{"formula": "Ta3Cu5", "sg": "P4/mmm, No. 123", "xc": "DFT-PBEsol", "density of states within about 0.2 eV of the Fermi level [states/eV per atom]": 0.794}
{"formula": "MnRh2Cu6", "sg": "C2/m, No. 12", "xc": "hybrid DFT (HSE06)", "density of states within about 0.2 eV of the Fermi level [states/eV per atom]": 0.306, "spin polarisation near the Fermi level [%]": 3.06, "largest spin moment on one atom [μB]": 4.118}
{"formula": "Cs5AuO2Te", "sg": "P4/mmm, No. 123", "case": "under uniaxial strain of +1.5% in the [001] direction", "xc": "SCAN+rVV10", "calculated smallest direct gap [eV]": 1.304}
{"formula": "Sr2ZnF6", "sg": "I4/mmm, No. 139", "xc": "DD-r2SCANH", "calculated smallest direct gap [eV]": 10.97, "median energy of the optical transitions [eV]": 19.70}
{"formula": "RbFeCl3", "sg": "Pm-3m, No. 221", "xc": "MACE-MPA-0 (machine-learned potential)", "volume [Å³ per atom]": 25.1}
{"formula": "Mg3La3Pt2Pd", "sg": "P-62m, No. 189", "xc": "HSE03", "density of states within about 0.2 eV of the Fermi level [states/eV per atom]": 0.658}
{"formula": "AgCuHgSnTe4", "sg": "I-4", "case": "-1.5% uniaxial strain along [100]", "xc": "DFT-PBEsol", "energy relative to the unstrained cell [meV/atom]": 0.644, "uniaxial stress, positive in tension [GPa]": -0.423}
{"formula": "elemental chlorine", "sg": "Cmce, No. 64", "xc": "HSE06+D3", "volume [Å³ per atom]": 31.5, "observed": "volume 27.53 Å³/atom (22 K, diffraction)"}